Simulation summary

[r²SCAN] HfTaNbC3 (P4mm, #99), neutral C monovacancy (next to 1 Hf, 4 Nb and 1 Ta), 48-atom cell, μi = μi(pure element): formation energy = 0.76 eV
[GGA-PBEsol] CsRb3Tl2Cl10 (Pmm2): E_form = -1.39 eV per atom
[HSE] Ta6Nb5 (C2/m), (001) surface, 18.5 Å film: theoretical energy gap = 0.00 eV
[MVS] NbRhP (Pnma, #62), neutral Nb on the Rh site, supercell of 24 atoms: mean density of states in a window of roughly ±0.4 eV centred on EF = 0.528 states/eV per atom
[r²SCAN] Mn3Fe3Ni (R3m), neutral Mn-on-Ni antisite, 28-atom cell (remark: doubtful: the cell may not be fully relaxed): mean radial displacement of the defect's first coordination shell (positive outward) = 0.020 Å, maximum change in position of a host atom = 0.313 Å
[WC] Ge11C (C2), (100) surface, 4.1 Å film (remark: doubtful): workfunction = 4.58 eV
[r2SCAN+SOC] Nb3TiC2Ge2 (P3m1), neutral Ti interstitial, 32-atom cell, from the pure elements (remark: doubtful: it includes the strain energy of another functional's geometry): formation energy = 1.72 eV
[HSE] ZrAg4, (001) slab, ~14 Å thick ({110} of the parent cubic lattice): mean density of states in a window of roughly ±0.2 eV centred on EF = 0.400 states/eV per atom
[optPBE-vdW] Hf4SnSe9Te (Cm, #8), two-dimensional (2D) nanosheet, thickness 1 layer: conduction band minimum below the vacuum level = 5.43 eV
[GGA-PBEsol] YAuCuIn, (110) slab, ~10 Å thick, outermost Au replaced by Cd: workfunction = 4.14 eV
[HSE] Ti2GeO6 (C2/c, #15), (010) facet, 12.3 Å thick film: theoretical direct gap Eg,dir = 4.789 eV
[LDA] ordered In0.25Al0.375Ga0.375Te0.5S0.5 (Cm, #8) (remark: doubtful: it includes the strain energy of another functional's geometry): enthalpy of mixing ΔH_mix from the P3m1 end members InGa3Te2S2 and InAl3Te2S2 = -12.30 meV/atom
[r²SCAN] Ge2Si (C2, #5): E_form = 0.20 eV per atom
[HSE] In4Bi (C2/m), (010) surface, 9.4 Å film: mean density of states in a window of roughly ±0.2 eV centred on EF = 0.438 states/eV per atom
[rVV10] BiSF (Pnma), sheet, 1 layer: theoretical direct gap Eg,dir = 1.979 eV
[GGA-PBEsol] Lu2Pt (Pnma, #62), (001) facet, 12.7 Å thick film: mean density of states in a window of roughly ±0.2 eV centred on EF = 0.974 states/eV per atom
[HSE] Y2ScN3 (P-3m1, #164), (11-20) facet, 6.7 Å thick film: average nearest-neighbor distance = 2.144 Å, distance between the top and bottom atomic planes of the slab = 5.020 Å, minimum interatomic distance = 2.049 Å
[r2SCAN+rVV10] Zr4Ni7Ge6 (Im-3m, #229), neutral Zr monovacancy, supercell of 34 atoms: mean density of states in a window of roughly ±0.4 eV centred on EF = 0.678 states/eV per atom
[HSE] GdPd2Si (Pnma): total magnetic moment per atom = 1.79 Bohr magnetons per atom
[LDA] Li2TiTeO6 (R3, #146): theoretical largest energy gap near the Fermi level = 2.398 eV, theoretical E_gap (HOMO-LUMO) = 2.398 eV; vs measured: Li2TiTeO6 (Pnn2): band gap = 3.67 eV
[HSE] NbPd (P4/mmm, #123), (110) facet, 11.8 Å thick film: mean density of states in a window of roughly ±0.2 eV centred on EF = 0.598 states/eV per atom
[HSE] NiAuSn2 (Pmmn, #59), (100) facet, 3.8 Å thick film: mean density of states in a window of roughly ±0.2 eV centred on EF = 0.520 states/eV per atom
[GGA-PBEsol] MoCuAl4 (P4/mmm, #123), Co replacing Cu, 1 out of 4: mean density of states in a window of roughly ±0.4 eV centred on EF = 0.544 states/eV per atom
[AM05] Ga2SbS4 (I4/m): mean density of states in a window of roughly ±0.2 eV centred on EF = 0.640 states/eV per atom
[r²SCAN] TiZnBi (I4/mmm), (001) surface, 13.7 Å film: surface energy γ = 0.29 J/m²
[HSE] ordered Cs0.75K0.25AcCl4 (R-3m, #166): E_form = -2.45 eV per atom
[GGA-PBEsol] SrSn2Se3, (010) film, about 11 Å thick (on the ordered crystal's own axes): theoretical direct gap Eg,dir = 0.867 eV
[r²SCAN] monoclinic scandium oxide fluoride: lattice parameter along the a axis = 5.184 Å, lattice parameter b = 5.159 Å, lattice parameter c = 5.252 Å, D_calc = 3.838 g/cm^3, average nearest-neighbor distance = 2.094 Å, interaxial angle β in the conventional cell = 99.81 degrees; vs measured: a = 5.167, b = 5.147, c = 5.248 Å (experimental cell quoted from Mater. Res. Bull. 14, on the paper's own axes)
[r2SCAN+rVV10] Ni6V6O19Cl2 (P1, #1), two solute atoms far from each other: total spin magnetic moment of the cell = 14 μB, maximum local spin moment = 1.675 μB
[r²SCAN] Ba2LaCo2TaO8 (P4/mmm), neutral La-on-Ba antisite, 28-atom cell: maximum local spin moment = 2.357 μB
[r²SCAN] B4PAsSb2 (Pmm2, #25), Se replacing As, 1 out of 8 (remark: doubtful): substitutional energy = 1.42 eV
[HSE] Pd3NiCu2 (P4/mmm, #123), (110) facet, 8.3 Å thick film (remark: doubtful): workfunction = 4.67 eV